Within r²SCAN, rock-salt TiC [Fm$\bar{3}$m, No. 225] (uniaxially strained by -1.5% along [001]) (remark: without LO-TO splitting) is found to have a top zone-centre optical mode of 548 cm-1.

Within r²SCAN, orthorhombic Ca$_4$N$_2$Se [Cmcm, No. 63] (remark: without LO-TO splitting) is found to have a top zone-centre optical mode of 517 cm-1.

cubic Sc$_4$As$_3$Se [Pm$\bar{3}$m, No. 221] was studied in GGA-PBEsol (remark: without LO-TO splitting), where its top zone-centre optical mode equals 258 cm-1.

orthorhombic Cu$_2$In [Cmcm, No. 63] (under 2 GPa) was studied in GGA-PBEsol (remark: without LO-TO splitting), where its top zone-centre optical mode equals 225 cm-1.

Within GGA-PBEsol, monoclinic Ta$_2$Ru$_2$NiCo$_3$ [C2/m, No. 12] (remark: without LO-TO splitting) is found to have a top zone-centre optical mode of 289 cm-1.

Within LDA, tetragonal Ag$_3$Cu [I4/mmm, No. 139] (remark: without LO-TO splitting) is found to have a top zone-centre optical mode of 225 cm-1.

Within r²SCAN, tetragonal SrMgPtGe$_2$ [I$\bar{4}$m2, No. 119] ((001) biaxial strain, ε = +2.25%) (remark: without LO-TO splitting) is found to have a top zone-centre optical mode of 282 cm-1.

infinite-layer SrCuO$_2$ [P4/mmm, No. 123] (uniaxially strained by +1.5% along [100]) was studied in r²SCAN (remark: without LO-TO splitting), where its top zone-centre optical mode equals 531 cm-1. Experiment gives unstrained SrCuO2 (Cmcm) a highest zone-centre phonon of 580 cm⁻¹ (single crystal, polarized far-infrared reflectivity fit).

rutile-type IrO$_2$ (sheared by +3.38% between the [100] and [001] axes) was studied in optB88-vdW (remark: without LO-TO splitting), where its top zone-centre optical mode equals 736 cm-1. In the lab, unstrained IrO2 (rutile, P42/mnm) shows a highest zone-centre phonon of 752 cm⁻¹ (Raman scattering).

orthorhombic LaPd$_4$Pt [Cmmm, No. 65] was studied in PET-OMat-S (machine-learned potential) (remark: without LO-TO splitting), where its top zone-centre optical mode equals 248 cm-1.

Within PET-OMat-S (machine-learned potential), rhombohedral ordered Hg$_{0.2}$Zn$_{0.8}$Te [R3m, No. 160] (under 1.5 GPa) (remark: without LO-TO splitting) is found to have a top zone-centre optical mode of 193 cm-1.

monoclinic PbZn$_3$Se$_2$Te$_2$ [Cm, No. 8] (with the lattice vectors of CdZn$_3$Se$_2$Te$_2$) was studied in HSE06 (remark: without LO-TO splitting), where its top zone-centre optical mode equals 226 cm-1.